Computed values

With DFT-r2SCAN, we obtain for In<sub>12</sub>Sn<sub>3</sub>Bi [P4/mmm, #123] a heat of formation of 0.1 eV per atom.
With DFT-r2SCAN, we obtain for W5Si3-type pentavanadium trisilicide a plasma frequency ω<sub>p</sub> of 2.00 eV, a root-mean-square Fermi velocity of 1.93 ×10⁵ m/s, a figure of merit ρ<sub>0λ</sub> of 26.6 ×10⁻¹⁶ Ω m², a lowest free-carrier plasma energy of 1.91 eV, a Drude plasma energy (maximum over directions) of 2.17 eV and a resistivity scaling figure of merit ρλ for the best axis of 26.6 ×10⁻¹⁶ Ω m². In experiments on it, the plasma energy is 2.9 eV (Drude fit to optical constants).
Calculations on Ca2Pt4CuSi3 [P-4m2] with DFT-r2SCAN yield a V/N of 17 Å^3/atom.
Calculations on antimony(III) oxyfluoride [P2<sub>1</sub>/m, #11] with r2SCAN+rVV10 yield a heat of formation of -1.9 eV per atom.
With DFT-r2SCAN, we obtain for barium digermanate [Cmce, #64] a mean Bader basin volume V<sub>Bader</sub> of Ba of 21.5 Å3, a mean Bader basin volume V<sub>Bader</sub> of Ge of 6.9 Å3 and a mean Bader basin volume V<sub>Bader</sub> of O of 12.6 Å3.
Calculations on YCu<sub>6</sub>O<sub>8</sub>Br [Fm-3m, #225] with DFT-r2SCAN yield an Y 4d PDOS at E<sub>F</sub> (states/eV/Y atom) of 0.009, a Cu 3d PDOS at E<sub>F</sub> (states/eV/Cu atom) of 0.13, a Br 4p PDOS at E<sub>F</sub> (states/eV/Br atom) of 0.026 and an O 2p PDOS at E<sub>F</sub> (states/eV/O atom) of 0.12.
With r2SCAN+U, we obtain for quadruple perovskite LaCu<sub>3</sub>Cr<sub>4</sub>O<sub>12</sub> a V/N of 10 Å^3/atom.
With DFT-r2SCAN, we obtain for Ba<sub>2</sub>Pd<sub>5</sub>Sn<sub>3</sub> [Ibam, #72] a mean Bader basin volume V<sub>Bader</sub> of Ba of 25.6 Å3, a mean Bader basin volume V<sub>Bader</sub> of Pd of 23.1 Å3 and a mean Bader basin volume V<sub>Bader</sub> of Sn of 22.7 Å3.
Calculations on Ba<sub>3</sub>GdTiS<sub>6</sub> [R-3c, #167] with r2SCAN+rVV10 yield a m<sub>h</sub>* along c of 1.2 m0.
Calculations on Rb2HgTeSe [P21/m] with r2SCAN+rVV10 yield a V/N of 40 Å^3/atom.
With DFT-r2SCAN, we obtain for Na<sub>3</sub>CeSb<sub>2</sub>S<sub>6</sub> [C2/m, #12] a magnetization M of 0.1 Bohr magnetons per atom.
With DFT-r2SCAN, we obtain for Hf<sub>3</sub>Ru<sub>2</sub> [P4/mmm, #123] an interband contribution to ε<sub>2</sub> at 0.5 eV of 61, an interband contribution to ε<sub>2</sub> at 0.75 eV of 37, an interband contribution to ε<sub>2</sub> at 1 eV of 36, an interband contribution to ε<sub>2</sub> at 1.25 eV of 29, an interband contribution to ε<sub>2</sub> at 1.5 eV of 24 and an interband contribution to ε<sub>2</sub> at 2 eV of 21.